| formula | space group | theory | volume per atom [Å^3/atom] | experiment |
|---|---|---|---|---|
| NbAu2 | Immm, orthorhombic | r2SCAN | 17.2 | NbAu2 (P6/mmm): volume 16.69 Å³/atom (diffraction) |
| NiV3S6 | P-1, triclinic | r2SCAN | 16.7 | - |
| NaAgTe6 | R-3m | r2SCAN+rVV10 | 29.8 | - |
| W7ReAlSi3 | C2, monoclinic | r2SCAN | 14.5 | - |
| KNb(BO3)2 | R-3, rhombohedral | r2SCAN+rVV10 | 12.2 | - |
| Rb2SnF6 | Fm-3m, cubic | r2SCAN | 18.5 | - |
| Co2ReN3 | P4/mmm, tetragonal | r2SCAN | 9.8 | - |
| Pd3In4 | P4/mmm, tetragonal | PBEsol | 18.9 | - |